| Compound | Space group | Functional | m_spin(Os) [μ_B] | lab value |
|---|---|---|---|---|
| ScOs2 | P63/mmc | r2SCANh | 0.23 | - |
| LiCa3OsO6 | R-3c | vdW-DF2 | 1.32 | ordered moment 2.2 μB (for Os, neutron powder diffraction) |
| LaOs2 | P6_3/mmc | BEEF-vdW | 0.00 | - |
| NaOsO3 | Pnma | revTPSS | 0.83 | ordered moment 1 μB (perovskite, for Os) |
| CsOs2O6 | Fd-3m | LAK | 1.05 | - |